| Formula | Symmetry | Case | measured | Method | Remark | Theoretical energy gap [eV] |
|---|---|---|---|---|---|---|
| VYTe4 | P-6m2 | at 1.5 GPa | - | DFT (PBE) | - | 0.00 |
| InScN2 | P4/mmm | - | - | GW (G0W0 from LDA) | - | 1.04 |
| InSn | C2/m | - | InSn (phase not stated): band gap 0 eV (a metal, no gap) | revPBE | - | 0.00 |
| 2H-GaP | - | shear strain of +5.4% between the [0001] and [11-20] directions | GaP (P63mc): band gap 2.19 eV (nanostructure, film, 10 K, photoluminescence excitation) | GW (G0W0 from PBEsol) | - | 1.86 |
| Sb2S3 | - | sheet | - | PBE0@PBE | - | 2.39 |
| A-type La2O3 | - | (0001) in-plane biaxial strain of -3% | unstrained La2O3 (P-3m1): band gap 6.0 eV (approximate) | DFT (PBE) | - | 3.73 |
| Cs3HBr2 | P-6m2 | - | - | HSE03 | - | 3.43 |
| WNbSi4 | C2/m | (001) in-plane biaxial strain of -2% | - | r2SCAN meta-GGA | - | 0.00 |
| SnSi2O6 | C2 | at the lattice parameters of GeSi2O6 | - | LDA+U | - | 3.15 |
| HgCd5Se6 | P-3m1 | at 1 GPa | - | PBE+D3(BJ) | - | 0.00 |
| MgSiN2 | R3m | on the lattice of MgGeN2 | unstrained MgSiN2 (Pna21): band gap 5.6 eV (X-ray emission and absorption) | DFT (PBE) | - | 1.24 |
| MoWS4 | P-6m2 | (0001) in-plane biaxial strain of +1% | unstrained MoWS4 (alloy, P63/mmc): band gap 1.4 eV (photoluminescence at ambient conditions) | HSE06 hybrid DFT | - | 1.30 |
| Ti2VS4Se2 | P3m1 | - | - | HSE06 hybrid DFT | - | 0.00 |
| CsI | Fm-3m | (001) in-plane biaxial strain of -3% | unstrained CsI (Pm-3m): band gap 6.4 eV (host lattice of activated phosphor) | DFT (PBE) | - | 4.13 |
| NbTiSr2O6 | P4/mmm | (100) in-plane biaxial strain of +1.6% | - | DFT (PBEsol) | - | 0.00 |
| Sn3Ag12Sb | Pmm2 | -4.5% strain along [100], no Poisson relaxation | - | revTPSS | - | 0.00 |
| HfO2 | Pca21 | -3.6% biaxial strain in the (001) plane | HfO2 (phase not stated): band gap 6.0 eV (gate dielectric) | HSE06@PBE | - | 6.14 |
| Sn2LaKO6 | P4/mmm | +2% (110) biaxial strain, out-of-plane dimension fixed | - | r2SCAN+rVV10 | - | 1.84 |
| Ga5InAs6 | Pmm2 | shear strain of +6.75% between the [001] and [100] directions | - | HSE06@PBE | doubtful: the step to a band edge, which was taken from another method's bands, may not hold here | 0.18 |
| SnGeO4 | Cmmm | (001) in-plane biaxial strain of -0.5% | - | PBE0@PBE | - | 3.55 |
| Cs4PbSnSe6 | Cm | +3% biaxial strain in the (001) plane | - | rev-vdW-DF2 | - | 1.00 |
| ZnCdAsCl | R3m | - | - | r2SCAN meta-GGA | - | 0.00 |
| cubic perovskite SnCaO3 | Pm-3m | at the lattice parameters of PbSnO3 | unstrained SnCaO3 (Pnma): optical gap 4.44 eV (at an unstated temperature) | r2SCAN0 | - | 4.26 |
| TlCl | Fm-3m | uniaxial [001] strain of +0.75% | unstrained TlCl (cubic, Pm-3m): band gap 3.2 eV | GW (G0W0 from PBE) | - | 3.96 |
| Ti2NiCoO6 | R3 | uniaxial [0001] strain of +3.6% | - | DFT (PBEsol) | not the ground state | 0.17 |
| Al3In3P2As4 | Cm | - | - | PBEsol+D3 | - | 1.04 |
| La2Pt3Pd3 | P-4m2 | -1% biaxial strain in the (100) plane | - | DFT (PBEsol) | - | 0.00 |
| Zr3HfSe8 | P-3m1 | - | - | PBE+D3(BJ) | doubtful: the gap is so narrow that the bands may be crossed or inverted | 0.05 |
| PbHf3C3Sn | P3m1 | at 6 GPa | - | DFT (PBEsol) | - | 0.00 |
| YGaIn2N4 | Pm | at 6 GPa | - | HSE06@PBE | - | 1.83 |
| AlTa6GeC4 | P-6m2 | - | - | LAK | - | 0.00 |
| Ga3In2N5 | C2 | - | Ga3In2N5 (alloy, P63mc): band gap 2.05 eV (film, optical transmission) | HSE06 hybrid DFT | - | 1.59 |